We ran optB88-vdW on Ca3Zn6As3Bi2P (No. 157) (remark: doubtful: it includes the strain energy of another functional's geometry) and found that its ΔHf is -0.52 eV/atom. When a nitrogen-for-carbon substitution (N_{C}) (site 2 of 3) in SiGe5C6 (No. 157) (1/18 substitution) is calculated with r²SCAN, the cell parameter a is 5.551 angstrom, the c-axis lattice parameter is 5.246 angstrom, the mean distance between the dopant and its 4 nearest neighbours is 2.002 angstrom and the relative change in mean atomic volume is 0.158 %. When a neutral Cr-on-P antisite in VCrP2Se8 (P1) (36-atom cell, from the pure elements) is calculated with PET-OMat-S (machine-learned potential) (remark: doubtful: it includes the strain energy of another functional's geometry), the energy of formation is -0.50 eV. Experiment gives CaTe (Fm-3m) a volume of 31.93 Å³/atom (diffraction). When rock-salt CaTe (No. 225) is calculated with PBE, the atomic volume is 32.7 Å³ per atom. When spinel ZnIn2O4 (No. 227) is calculated with PBEsol, the ΔHf is -1.60 eV/atom. In experiments on bulk ZnS (6H, P63mc), the band gap is 3.84 eV. We ran PBE on the (10-10) facet of 6H-ZnS (d_slab = 4.4 Å) and found that its calculated energy band gap is 0.74 eV. We ran HSE06 on a neutral sulfur antisite on the mercury site (S_{Hg}) in HgCd3S3Se (No. 156) (32 atoms per supercell) and found that its calculated largest gap near EF is 1.519 eV and its calculated energy gap between occupied and unoccupied states is 1.519 eV. When a neutral vacant silicon site (Va_{Si}) in CaF2-type NiSi2 (24 atoms per supercell) is calculated with optB88-vdW, the near-Fermi-level density of states (DOS, window half-width ≈ 0.4 eV) is 0.273 states/eV per atom. When a lead-for-bismuth substitution (Pb_{Bi}) in sodium bismuth telluride NaBiTe2 (No. 166) (1/7 substitution) is calculated with PET-OMat-S (machine-learned potential), the substitutional energy is 0.02 eV. When a nanosheet of magnesium tin bromide Mg2SnBr6 (No. 12) (1-layer-thick film) is calculated with PBE0@PBE, the electron affinity χ is 2.83 eV. When the (100) surface of rutile GeO2 (P42/mnm) (6.6 Å film) is calculated with PBEsol, the ionization potential is 8.48 eV. When Te substituting for I in BiSeI (Pnma) (1 in 8) is calculated with LDA, the net spin magnetisation per cell is 1 μB and the maximum local spin moment is 0.665 μB. We ran PBEsol on a neutral vacant nitrogen site (Va_{N}) (site 1 of 2) in β-Si3N4 (28 atoms per supercell) and found that its net spin magnetisation per cell is 0.999 μB and its maximum local spin moment is 0.101 μB. Experimentally, Ag2PbO2 (C2/c) has b = 8.704 Å (crystal structure refinement, on the paper's own axes). When Ag2PbO2 (C2/c) is calculated with PBE, the cell parameter a is 8.798 angstrom, the unit-cell parameter b is 9.129 angstrom, the c-axis lattice parameter is 6.238 angstrom and the lattice angle β of the conventional cell is 131.8 degrees. We ran PBE on a magnesium-for-indium substitution (Mg_{In}) (next to 1 As and 3 Sb) in In3AsSb2 (No. 156) (1/12 substitution) (remark: doubtful: it includes the strain energy of another functional's geometry) and found that its substitutional energy is -0.02 eV. We ran PBE+D4 on In2AlP2As (P3m1) and found that its calculated largest gap near EF is 0.818 eV and its calculated energy gap between occupied and unoccupied states is 0.818 eV. We ran SevenNet-l3i5 (machine-learned potential) on a neutral vacant zinc site (Va_{Zn}) in stannite Cu2ZnSnS4 (32-atom simulation cell, with respect to the elemental phases) and found that its energy of formation is 2.14 eV. We ran HSE06 on a neutral O vacancy (next to 6 Sr) in BaSr2O3 (P-3m1) (24-atom cell) (remark: doubtful: the moment doesn't fit the electron count, so bands are partly filled on this k-mesh) and found that its calculated largest gap near EF is 2.105 eV, its calculated energy gap between occupied and unoccupied states is 0.000 eV, its net spin magnetisation per cell is 1.5 μB and its maximum local spin moment is 0.034 μB. When a neutral vacant scandium site (Va_{Sc}) in Sc2Ge2Te5 (No. 164) (36 atoms per supercell) is calculated with rev-vdW-DF2, the mean outward relaxation of the nearest neighbours around the defect is 0.118 angstrom and the maximum change in position of a host atom is 0.410 angstrom. We ran MACE-MPA-0 (machine-learned potential) on the barium titanium niobium oxide Ba2TiNbO6 (No. 225) and found that its G_Hill is 87.38 GPa, its polycrystalline Young's modulus (Hill) is 220.9 GPa, its ω_max(Γ) of the simulation cell is 607.6 cm-1, its ν (Hill average) is 0.264, its longitudinal wave velocity of the polycrystalline aggregate is 6.656 km/s and its vt (polycrystal) is 3.767 km/s. When the sodium cadmium tin sulfide Na2CdSnS4 (No. 121) is calculated with PBE+D3(BJ) (remark: doubtful: it includes the strain energy of another functional's geometry), the ΔHf is -0.88 eV/atom. We ran r²SCAN on the (111) surface of Ti3Ag (Pm-3m) (11.7 Å film) and found that its density of states at the Fermi level is 1.845 states/eV per atom. We ran LDA on the Mg-Au compound Mg5Au (No. 155) and found that its near-Fermi-level density of states (DOS, window half-width ≈ 0.4 eV) is 0.349 states/eV per atom. We ran r2SCAN+D3(BJ) on I substituting for S (site 1 of 3) in TaMoS3Se (P3m1) (1 in 12) and found that its near-Fermi-level density of states (DOS, window half-width ≈ 0.4 eV) is 0.223 states/eV per atom.